We ran hybrid DFT (HSE06) on NaAgTa2N4 [C2] (C2 order) and found that its volume is 15.3 Å³ per atom.

Measurements on C16H6F4N2O2 (P21/c) at ambient pressure find a volume of 10.29 Å³/atom (100 K, diffraction). When monoclinic C16H6F4N2O2 [P21/c] (pressure: 2 GPa) is calculated with r2SCAN+D3(BJ)-ATM, the volume is 9.2 Å³ per atom.

We ran DFT (r2SCAN) on HfZrC2 [P-3m1] and found that its volume is 12.8 Å³ per atom.

When monoclinic Cd4HgS4Te [Cm] is calculated with DFT (r2SCAN), the volume is 27.3 Å³ per atom.